DFT-PBEsol gives SnGe3S2TeSe (space group Cm) (at 1.5 gigapascals) a unit-cell parameter a of 26.44 Å, a b-axis length of 3.942 Å, a c lattice constant of 6.797 Å, a calculated density of 5.718 g/cm³, a mean nearest-neighbour (NN) spacing of 2.669 Å and a shortest Se nearest-neighbour distance of 2.626 Å.
EAM (force field) predicts that γ′-TaCo3 (under uniaxial strain of +1.5% in the [111] direction) has a mean atomic volume of 12.4 Å³/atom. Experiment gives unstrained TaCo3 (Pm-3m) a volume of 12.36 Å³/atom (diffraction).
DFT-r2SCAN predicts that Sc2InGa2N5 (space group R3m) has a unit-cell parameter a of 3.144 Å, a c lattice constant of 38.22 Å, a calculated density of 6.309 g/cm³, a mean nearest-neighbour (NN) spacing of 2.200 Å, a shortest Sc nearest-neighbour distance of 2.219 Å and a maximum first-shell Sc–neighbour separation r_max of 2.243 Å.
DFT-r2SCAN predicts that Co3AgCu4 (space group Cm) has a density of states within about 0.2 eV of the Fermi energy of 0.507 states/eV per atom, a spin polarization near the Fermi level of -44.49 % and a largest single-site spin moment (m_max) of 1.953 μB.